DFT results

| crystal | symmetry | method | net magnetization [Bohr magnetons per atom] | experiment |
|---|---|---|---|---|
| UCuP2 | I4/mmm | HSE06 | 0.50 | net moment = 0.245 μB/atom (by magnetic measurements, on a single crystal) |